| Formula | Space group | System | Theory | Remark | V/N [Å^3/atom] | experiment |
|---|---|---|---|---|---|---|
| Al5NbTi2 | Pmm2 | - | PBEsol | - | 16 | - |
| zinc-blende ZnS | F-43m | - | PET-OMat-S (machine-learned potential) | - | 20 | volume 20.51 Å³/atom (diffraction) |
| Fe5Ni | R-3m | -0.8% (11-20) biaxial strain | MACE-MPA-0 (machine-learned potential) | - | 14 | - |
| Ca2Cr2O5 | Pbam | - | r2SCAN | not the ground state | 12 | - |
| TlCrS2 | R-3m | - | PET-OMat-S (machine-learned potential) | not the ground state | 22 | TlCrS2 (R3m): volume 19.80 Å³/atom (diffraction) |
| IrNi7Si8 | Cm | at 2 GPa | PW91 | - | 13 | - |
| Ba3O5Ti | I4/mcm | -1% (110) biaxial strain | PBE | - | 18 | - |
| BaO6SrZr2 | Amm2 | - | PBE | - | 15 | - |